Calculated properties

## LaY$_{2}$Cd (No. 123)
GGA-PBEsol results
mean atomic volume: 29 Å³ per atom

## CaSn$_{2}$ (No. 164), +1.5% uniaxial deformation along [11$\bar{2}$0]
HISS results
mean atomic volume: 31 Å³ per atom

## AlTaO$_{4}$ (No. 15)
r²SCAN results
remark: doubtful
mean atomic volume: 10 Å³ per atom
experiment: AlTaO4 (C2/m): volume = 11.73 Å³/atom (diffraction)

## L12 FePd3 (Pm-3m), +4.5% biaxial strain in the (110) plane
r²SCAN results
mean atomic volume: 15 Å³ per atom

## ordered LaRuSi$_{0.75}$Ge$_{0.25}$ (No. 107), under 1.5 GPa
HSE results
mean atomic volume: 21 Å³ per atom

## NaBC (No. 194), (0001)-plane biaxial strain: -1.5%
PET-OMat-S (machine-learned potential) results
mean atomic volume: 9 Å³ per atom

## HfTi2Zn3 (P-3m1)
GGA-PBEsol results
mean atomic volume: 16 Å³ per atom

## MoPt$_{4}$ (No. 87), (001)-plane biaxial strain: +1%
HSE results
mean atomic volume: 15 Å³ per atom

## Cs$_{3}$Br$_{2}$I (No. 164)
WC results
mean atomic volume: 50 Å³ per atom

## defect chalcopyrite CdAl$_{2}$Te$_{4}$
GGA-PBEsol results
mean atomic volume: 32 Å³ per atom

## SrMgZn$_{2}$ (No. 160)
r²SCAN results
mean atomic volume: 25 Å³ per atom

## Sr$_{2}$CaMoO$_{6}$ (No. 12)
HISS results
mean atomic volume: 14 Å³ per atom
experiment: Sr2CaMoO6 (P21/c): volume = 13.79 Å³/atom (diffraction)

## RuCuP (No. 216)
GGA-PBEsol results
mean atomic volume: 13 Å³ per atom

## Ca$_{2}$IrRhAg (No. 8)
GGA-PBEsol results
mean atomic volume: 21 Å³ per atom

## ordered TaZr$_{0.25}$Ti$_{0.75}$Si (No. 12)
r²SCAN results
mean atomic volume: 16 Å³ per atom

## Mn$_{3}$Pt$_{2}$ (No. 123), -1% uniaxial deformation along [100]
GGA-PBEsol results
remark: not the ground state; doubtful
mean atomic volume: 14 Å³ per atom